First-principles data

| crystal | space group | case | observed | method | result |
|---|---|---|---|---|---|
| C1 K1 N1 | P1 | - | - | an optimally tuned hybrid | theoretical band gap 6.0 eV |
| Bi1 F1 O1 | I4̄ | - | Bi1 F1 O1 (P4/nmm): volume = 14.57 Å³/atom (diffraction) | r2SCAN | volume per atom 19 Å3/atom |
| Fe4 Nb1 Sn2 Zr1 | P4/mmm | - | - | rev-vdW-DF2 | theoretical band gap 0.0 eV |
| B6 Be13 C2 Si3 | I4̄3m | - | - | r2SCAN | volume per atom 8 Å3/atom |
| Ga1 Mn3 V4 | Im3̄m | - | - | r2SCAN | net magnetic moment μ 0.0 μB/atom |
| As1 Mn1 Ru1 | P6̄2m | transition: Curie | - | r2SCAN disordered spins | mean-field Curie temperature from disordered local moments 884 K |
| Ge1 Mn1 Ni2 O6 | P1̄ | - | - | r2SCAN+U | E_form -1.7 eV/atom |
| Ni3Ga2Ge | P6/mmm | - | - | r2SCAN | E_form -0.4 eV/atom |
| Zr3Ti2Mn3 | P6mm | - | - | r2SCAN | density 6.22 g cm⁻³; energy above the convex hull of competing phases 33 meV/atom; cohesive energy Ec 4.58 eV/atom; density of states at the Fermi level 0.85 per eV per atom |
| Ca1 Fe3 O12 Ti4 | Im3̄ | - | - | r2SCAN+U | E_form -2.8 eV/atom |
| SrTiO2 | C2/m | - | - | r2SCAN+U | net magnetic moment μ 0.0 μB/atom |
| Cs6 Li1 Sn7 Tl5 | Cm | - | - | r2SCAN | E_form -0.3 eV/atom |